Simulation summary

Within LDA, LaRhH6 [R-3m] is found to have an elastic Debye temperature of 467.4 K.
Within HSE06, Cd3ZnS3Te [Pm] (+1% biaxial strain in the (010) plane) is found to have a theoretical smallest direct gap of 1.565 eV, an energy relative to the unstrained cell of 1.437 meV/atom and a mean in-plane stress, positive in tension of 0.879 GPa.
CaAg2As2 [#139] was studied in PBEsol, where its volume equals 20.5 Å³/atom.
Within HSE06, Mo6PtRh [Pm-3] is found to have a theoretical band gap of 0.00 eV.
Within HSE12s, SrCa2Al [#123] is found to have a lowest optical phonon at the zone centre (negative if imaginary) of 64.68 cm⁻¹.
Within HSE06, NbPd4 [#87] (biaxially strained by -1.5% in the (001) plane) is found to have a density of states within about 0.2 eV of the Fermi level of 0.537 states/eV per atom, an energy relative to the unstrained cell of 3.853 meV/atom and a mean in-plane stress, positive in tension of -2.800 GPa.
α-cristobalite silicon dioxide [#92] ([001] axis strained uniaxially by +2%) was studied in HSEsol, where its theoretical smallest direct gap equals 7.359 eV. In experiments on unstrained SiO2 (P42/mnm), the optical gap is 8.75 eV (single crystal, 290 K, optical absorption threshold).
LiCuAl2SeTe3 [#1] was studied in HSE06, where its mean distance from Li to its 4 nearest neighbours equals 2.671 Å.
AgCuTl2S4 [#121] ((001) plane strained biaxially by +3.6%, remaining dimensions unchanged) was studied in r2SCAN, where its energy relative to the unstrained cell equals 22.35 meV/atom and its mean in-plane stress, positive in tension equals 3.819 GPa.
Within optPBE-vdW, BiSbAs2 [#160] ([1-100] axis strained uniaxially by -1%) (remark: doubtful) is found to have a mean Fermi velocity of 4.877 10⁵ m/s.
Within SevenNet-l3i5 (machine-learned potential), Sc3Al4Ge2 [#189] is found to have a lowest optical phonon at the zone centre (negative if imaginary) of 99.17 cm⁻¹.
Within Stillinger-Weber (force field), HgZnCdSe3 [#9] ([010] axis strained uniaxially by +1%) is found to have a volume of 26.2 Å³/atom.
Within PBEsol, Mg4PdAg [#123] is found to have a volume of 18.4 Å³/atom.
YInSc2Al2N6 [#8] (+4.5% shear deformation between [001] and [010]) was studied in r2SCAN, where its lowest optical phonon at the zone centre (negative if imaginary) equals 132.2 cm⁻¹, its mean electronic relative permittivity equals 7.564 and its long-wavelength refractive index (mean over directions) equals 2.750.
MgCdSi2SbP3 [#1] was studied in r2SCAN, where its mean electron mass equals 0.33 m_e.
Within HSE12s, NbIrIn [#189] is found to have a theoretical band gap of 0.00 eV.
MgZr2Si [P4/mmm] was studied in HSE06 (remark: without LO-TO splitting), where its top optical phonon equals 328 cm-1.
Co2NiSi3P6 [#5] (biaxially strained by -1.2% in the (010) plane) was studied in PBEsol, where its density of states within about 0.4 eV of the Fermi level equals 0.469 states/eV per atom, its energy relative to the unstrained cell equals 1.998 meV/atom and its mean in-plane stress, positive in tension equals -1.574 GPa.
Within r2SCAN, AgAlSiTe3Se [#1] is found to have an energy of formation of -0.37 eV/atom.
Ti2V3Mn [#166] was studied in PBEsol, where its volume equals 13.8 Å³/atom.
Sn3TeSe5 [#146] (biaxially strained by -0.75% in the (0001) plane) was studied in r²SCAN+rVV10+SOC, where its volume equals 27.3 Å³/atom.
wurtzite GaP [P63mc] was studied in GFN1-xTB (tight binding), where its volume equals 22.5 Å³/atom. Experimentally, GaP (F-43m) has a volume of 20.24 Å³/atom (diffraction).
MgY3N [#221] (biaxially strained by +3% in the (001) plane) was studied in WC, where its volume equals 23.4 Å³/atom.
RhCu5 [#155] was studied in optB88-vdW, where its theoretical band gap equals 0.00 eV.